Simulation summary

Within r2SCAN+D3(BJ), Sn2ZrS6 (#12) (biaxial ε_∥ = -0.75%, (001) plane) is found to have a hole mass (harmonic mean over directions) of 1.156 m_e, an energy relative to the unstrained cell of 1.357 meV/atom and a mean in-plane stress, positive in tension of -1.205 GPa.

WMg4SiO8 (#156) was studied in DFT-LDA, where its density of states within about 0.4 eV of the Fermi level equals 0.426 states/eV per atom.

Within HSE06@PBE, Al2Ga6TeSe7 (#156) (biaxial ε_∥ = -0.5%, (10-10) plane) is found to have a calculated band gap of 1.11 eV.

Al5GaPAs5 (#8) (using the InAl5PAs5 cell parameters) was studied in r2SCAN+D4, where its hole mass (harmonic mean over directions) equals 0.247 m_e.

Within r²SCAN, rock-salt CaTe is found to have a density of 4.270 g/cm³, a mean distance to the nearest neighbour of 3.195 Å, a lattice constant a of 6.389 Å and a mean distance from the Te site to its 6 nearest neighbours of 3.195 Å. Experimentally, CaTe (Fm-3m) has a density of 4.33 g/cm³ (B1) and a = 6.356 Å (NaCl type, 298 K).

Within DFT-LDA, RuTiPb2O6 (#123) is found to have a density of states within about 0.2 eV of the Fermi level of 0.367 states/eV per atom.

Within GGA-PBE, Zr2NC (#166) (using the Zr2NO cell parameters) is found to have a calculated band gap of 0.00 eV.

Within GW (G0W0 from PBE), wurtzite GaP (#186) is found to have a calculated smallest direct gap of 2.020 eV. As measured, GaP (P63mc) has a band gap of 2.19 eV (nanostructure, film, 10 K, photoluminescence excitation).

Within GGA-PBEsol, Ni2Co2Zr3Sr3 (#8) (biaxially strained by +1% in the (100) plane, cell otherwise fixed) is found to have a mean distance to the nearest neighbour of 2.584 Å, a shortest distance from Sr to its first shell of neighbours of 2.937 Å and a longest distance from Sr to its first shell of neighbours of 3.263 Å.

MoTiHf2Si4 (#47) (at a pressure of 12 GPa) was studied in SCAN, where its density of states within about 0.2 eV of the Fermi level equals 0.516 states/eV per atom.

TiSiC2 (P3m1) was studied in GGA-PBE, where its bulk modulus equals 181 GPa.

Within r²SCAN, GaCdLa2 (#38) is found to have a density of states within about 0.2 eV of the Fermi level of 0.892 states/eV per atom and a mean Fermi velocity of 2.598 10⁵ m/s.